MoW$_{3}$Se$_{2}$Te$_{6}$ (space group Pm, no. 6), +1% (001) biaxial strain, out-of-plane dimension fixed by PBE+D3(BJ) → density of states within about 0.4 eV of the Fermi level 0.300 states/eV per atom, energy relative to the unstrained cell 2.620 meV/atom, mean in-plane stress, positive in tension 1.890 GPa
Pt$_{3}$Co$_{5}$SiGe$_{3}$ (space group P3m1, no. 156) by PBEsol → density of states within about 0.4 eV of the Fermi level 0.796 states/eV per atom, spin polarisation near the Fermi level -15.32 %, largest spin moment on one atom 0.654 μB
VTi$_{2}$HfO$_{8}$ (space group Imm2, no. 44) by PBEsol → density of states within about 0.4 eV of the Fermi level 0.299 states/eV per atom, spin polarisation near the Fermi level 89.74 %, largest spin moment on one atom 0.888 μB
Mn2AsCl (space group P4mm), +2.4% biaxial strain in the (001) plane by PBEsol+SOC (remark: doubtful) → density of states within about 0.4 eV of the Fermi level 0.282 states/eV per atom
ordered Ag$_{2}$Sb$_{0.25}$As$_{0.75}$ (space group Amm2, no. 38) by PBE → density of states within about 0.4 eV of the Fermi level 0.381 states/eV per atom
Si$_{2}$CGe (space group P3m1, no. 156), +0.5% (0001) biaxial strain by GFN1-xTB (tight binding) → density of states within about 0.4 eV of the Fermi level 0.100 states/eV per atom
Na$_{3}$AsTe$_{4}$ (space group I$\bar{4}$2m, no. 121), external pressure of 3 GPa by SCAN → density of states within about 0.4 eV of the Fermi level 0.263 states/eV per atom
SRO (space group P4/mmm, no. 123) by PBE → density of states within about 0.4 eV of the Fermi level 0.605 states/eV per atom, largest spin moment on one atom 1.128 μB; vs measured: SrRuO3 (Pnma): ordered moment = 1.4 μB (for Ru, neutron powder diffraction)
Cr$_{2}$Hg$_{4}$As$_{3}$I$_{3}$ (space group Pm, no. 6), without spin polarization by SCAN → density of states within about 0.4 eV of the Fermi level 0.826 states/eV per atom
CuBa$_{2}$La$_{2}$O$_{6}$ (space group I4/mmm, no. 139) by LDA+U (remark: doubtful) → density of states within about 0.4 eV of the Fermi level 0.097 states/eV per atom
VFe6Co5 (space group Cmmm), +6.75% shear strain between [100] and [010] by PBE (remark: doubtful) → density of states within about 0.4 eV of the Fermi level 0.797 states/eV per atom, spin polarisation near the Fermi level -43.91 %, largest spin moment on one atom 2.789 μB, energy relative to the unstrained cell 20.19 meV/atom, shear stress 8.274 GPa
AuAgSb (space group P4/nmm, no. 129) by LDA → density of states within about 0.4 eV of the Fermi level 0.360 states/eV per atom, highest zone-centre vibration of the computed cell 154.2 cm⁻¹
ZnCuMn$_{2}$ (space group P4/mmm, no. 123) by PBEsol → density of states within about 0.4 eV of the Fermi level 0.631 states/eV per atom, largest spin moment on one atom 3.216 μB
Ni$_{3}$O$_{4}$ (space group Fd$\bar{3}$m, no. 227) by PBEsol → density of states within about 0.4 eV of the Fermi level 0.631 states/eV per atom
NbTiO$_{4}$ (space group Pmn2$_{1}$, no. 31) by vdW-DF (remark: doubtful) → density of states within about 0.4 eV of the Fermi level 0.466 states/eV per atom
Pb$_{3}$Ge$_{13}$ (space group P3m1, no. 156), +0.75% [1$\bar{1}$00]/[0001] shear strain by LAK → density of states within about 0.4 eV of the Fermi level 0.127 states/eV per atom
Ti3ReS8 (space group P-6m2) by PBE+D3(BJ) (remark: doubtful) → density of states within about 0.4 eV of the Fermi level 0.413 states/eV per atom, spin polarisation near the Fermi level 3.05 %
Hf2CN (space group C2/m), R-3m order by revTPSS → density of states within about 0.4 eV of the Fermi level 0.227 states/eV per atom
tungsten mononitride (space group P6$_{3}$mc, no. 186) by r²SCAN+rVV10 → density of states within about 0.4 eV of the Fermi level 0.372 states/eV per atom
NbFe$_{3}$Li$_{2}$O$_{8}$ (space group R$\bar{3}$m, no. 166) by revTPSS (remark: not the ground state) → density of states within about 0.4 eV of the Fermi level 0.247 states/eV per atom, spin polarisation near the Fermi level 0.75 %, largest spin moment on one atom 3.985 μB
Ba2LaAg3O6 (space group P4/mmm), +3% biaxial strain in the (110) plane by PBEsol (remark: doubtful) → density of states within about 0.4 eV of the Fermi level 0.142 states/eV per atom
Al$_{3}$B$_{5}$Sb$_{8}$ (space group P3m1, no. 156) by PBE+D3(BJ) → density of states within about 0.4 eV of the Fermi level 0.373 states/eV per atom
La-123 (space group Pmmm, no. 47) by r²SCAN+rVV10 (remark: doubtful) → density of states within about 0.4 eV of the Fermi level 0.314 states/eV per atom
NbTa$_{2}$HfO$_{8}$ (space group Imm2, no. 44), +1.6% (100) biaxial strain by PBE → density of states within about 0.4 eV of the Fermi level 0.384 states/eV per atom, energy relative to the unstrained cell 9.304 meV/atom, mean in-plane stress, positive in tension 7.557 GPa
hafnium zirconium tantalum telluride (HfZrTa2Te8) (space group P2/m) by LDA → density of states within about 0.4 eV of the Fermi level 0.482 states/eV per atom
Sn$_{2}$Sc (space group I4$_{1}$/amd, no. 141) by PBE → density of states within about 0.4 eV of the Fermi level 0.499 states/eV per atom
ordered Zr$_{0.5}$Hf$_{0.5}$Si$_{2}$ (space group P2/c, no. 13) by AM05 → density of states within about 0.4 eV of the Fermi level 0.331 states/eV per atom
Nb$_{5}$TaAsP$_{5}$ (space group Cm, no. 8), +2.25% [001]/[010] shear strain by PBEsol → density of states within about 0.4 eV of the Fermi level 0.258 states/eV per atom, energy relative to the unstrained cell 4.948 meV/atom, shear stress 4.464 GPa
CuPb$_{2}$Tl$_{2}$O$_{6}$ (space group I4/mmm, no. 139), external pressure of 2.5 GPa by r²SCAN → density of states within about 0.4 eV of the Fermi level 0.094 states/eV per atom
ZnMn$_{3}$C (space group Pm$\bar{3}$m, no. 221), alternating spin-up and spin-down (111) planes by PBEsol (remark: doubtful) → density of states within about 0.4 eV of the Fermi level 0.942 states/eV per atom
Pt$_{3}$Hf$_{2}$S$_{2}$Se$_{8}$ (space group P$\bar{3}$m1, no. 164) by PBE+D3(BJ) → density of states within about 0.4 eV of the Fermi level 0.158 states/eV per atom
NbRhBa$_{3}$O$_{7}$ (space group I4mm, no. 107), +2.4% (100) biaxial strain, out-of-plane dimension fixed by WC (remark: doubtful) → density of states within about 0.4 eV of the Fermi level 0.235 states/eV per atom